DFT results

## Nb₂O₅ (niobia) [Pbam], external pressure of 10 GPa
HSE06@PBE results
calculated VBM–CBM gap: 3.7 eV
observed: Nb2O5 (phase not stated) at ambient pressure: band gap 3.4 eV (approximate)

## RuAu4 [R-3m], -0.75% biaxial strain in the (0001) plane
r2SCAN meta-GGA results
calculated VBM–CBM gap: 0.0 eV

## Ga₂B₃N₃P₂ [Cm]
DFT (PBE) results
calculated VBM–CBM gap: 1.1 eV

## WSeTe [P6₃mc], +0.75% (0001) biaxial strain
r2SCAN+D3(BJ) results
calculated VBM–CBM gap: 0.9 eV

## ScMnCo [Amm2]
optB88-vdW results
remark: doubtful
calculated VBM–CBM gap: 0.0 eV

## ZrGeSiO₆ [P2], using the TiGeSiO₆ cell parameters
DFT (PBEsol) results
calculated VBM–CBM gap: 4.8 eV

## GeSb2Te4, sheet
DFT-LDA results
calculated VBM–CBM gap: 0.3 eV

## TiMoS₃Te [P3m1]
PBE+D3(BJ) results
calculated VBM–CBM gap: 0.0 eV

## KLaSn₂O₆ [P4/mmm]
DFT (PBEsol) results
calculated VBM–CBM gap: 1.1 eV

## W₂Mo₂S₅Se₃ [Pm], ε_[100] = +2.4%, uniaxial
GW (G0W0 from PBE) results
calculated VBM–CBM gap: 1.2 eV

## BiAlO₃ [R3m], -1.2% (0001) biaxial strain
DFT-LDA results
calculated VBM–CBM gap: 2.5 eV

## γ-YDS
HSE06@PBE results
calculated VBM–CBM gap: 6.7 eV

## SrHfO₃ (strontium hafnate) [Amm2]
GW (G0W0 from PBE) results
calculated VBM–CBM gap: 5.4 eV
observed: SrHfO3 (cubic perovskite, Pm-3m): band gap 6.1 eV

## FeNi2O3 [P-3m1], +0.8% biaxial strain in the (10-10) plane
DFT (PBEsol) results
remark: not the ground state
calculated VBM–CBM gap: 0.0 eV

## CsRbIn₂BrCl₅ [Imm2], using the CsRbAl₂BrCl₅ cell parameters
DFT-LDA results
calculated VBM–CBM gap: 0.0 eV

## B3 silver(I) bromide
r2SCAN meta-GGA results
calculated VBM–CBM gap: 1.5 eV
observed: AgBr (Fm-3m): band gap 2.69 eV (an indirect gap, at 4.2 K, by optical absorption, on a pure crystal)